Calculated properties

Crystal; Symmetry; System; expt.; Functional; Remark; Result
AuCr2SbO4; C2/m; -; -; r²SCAN+U+rVV10; -; magnetic moment 0.00 μB per atom
nickel monotelluride; P4/nmm; -; -; r²SCAN with spin-orbit coupling in second variation; -; orbital magnetic moment of the most magnetic atom (r2SCAN) 0.027 μB
LuVRu4Sn2; P4/mmm; -; -; r²SCAN; -; bulk modulus B 204 GPa
Au8Bi2S; P21/m; no spin; -; r²SCAN+rVV10; -; volume 20.2 Å^3/atom
CsCl-type CsAu; Pm-3m; start: r²SCAN; optical gap 2.5 eV (strong excitonic absorption threshold, weaker absorption at lower energies, optical absorption); GW (G0W0 from r²SCAN); -; calculated bandgap 2.42 eV
In2TaO5; I4/m; -; -; r²SCAN; -; magnetic moment 0.00 μB per atom
ZrNb3Fe4Sb4; P-43m; -; -; r²SCAN; -; heat of formation -0.28 eV/atom
Sr2Ti2AsF5; Fmm2; -; -; r²SCAN+U; -; volume 17.4 Å^3/atom
AgCuPdO2; P-1; -; -; r²SCAN; -; "maximum local magnetic moment 0.56 μB; J_s 0.00 T; abs(P(E_F)) 0.00 %; magnetic energy difference ΔE = E_other − E_FM (lowest-energy other order) -29.5 meV per magnetic atom"
PbSnO4; P2/c; -; -; r²SCAN; -; magnetic moment 0.00 μB per atom
zinc-blende aluminum monophosphide; -; -; -; diffusion Monte Carlo on cohesion (with LDA's fixed nodes, against r²SCAN+rVV10); -; DMC correction to E_coh -0.16 eV/atom
SrCu2O2; I4_1/amd; -; optical gap 3.34 eV (at an unstated temperature, by spectroscopic ellipsometry, on a polycrystal); HSE06; -; calculated direct band gap 3.12 eV
Fe6TeO12; R-3; (4-1-32) facet; -; r²SCAN; perhaps lowered by a distortion; γ_surf 0.99 J/m2
iron ditelluride; C2/m; -; "FeTe2 (Pnnm): cohesive energy 3.02 eV per atom (atomization enthalpy at 298 K, from formation enthalpy); FeTe2 (frohbergite, Pnnm): density 8.057 g/cm³ (calculated from X-ray cell)"; r²SCAN+rVV10; -; "crystal density 7.13 g cm⁻³; E_compound − E_competing phases 70 meV/atom; cohesion energy 3.34 eV/atom; density of states at the Fermi level 0.60 per eV per atom"
Mg3VO4; Cmm2; -; -; r²SCAN; -; "maximum local magnetic moment 2.08 μB; J_s 0.00 T; magnetic energy difference ΔE = E_other − E_FM (lowest-energy other order) -381 meV per magnetic atom"
Co3In3P4; Cmc2_1; spin-restricted; -; r²SCAN+rVV10; -; heat of formation -0.22 eV/atom